GGA-PBEsol gives Ag2 Au1 In4 in C2/m a cell volume per atom of 21.8 A^3/atom.
HSE predicts that Mg1 Mn1 Ru2 in R-3m (remark: doubtful) has a cell volume per atom of 14.4 A^3/atom.
GGA-PBEsol predicts that Fe1 Mn1 Ni1 Pt1 in P4mm (remark: not the ground state) has a cell volume per atom of 12.8 A^3/atom.
As measured, unstrained VCo3 (P6/mmm) has a volume of 11.21 Å³/atom (diffraction). PET-OMat-S (machine-learned potential) gives L12 VCo3 (+2.4% biaxial strain parallel to (001)) a cell volume per atom of 11.1 A^3/atom.
MACE-MPA-0 (machine-learned potential) gives Nb1 Ni4 Ru2 Si10 W1 in C2 a cell volume per atom of 14.5 A^3/atom.
When unstrained Mn2AlB2 (Cmmm) is measured, the volume is 9.35 Å³/atom (diffraction). HSE predicts that Mn2AlB2 MAB phase in Cmmm (-2.4% biaxial strain parallel to (100)) has a cell volume per atom of 8.5 A^3/atom.
PET-OMat-S (machine-learned potential) gives Ti4Au in Fmmm a cell volume per atom of 17.2 A^3/atom.
HSE gives Cd1 K1 S4 Sn1 Tl1 in I222 a cell volume per atom of 26.4 A^3/atom.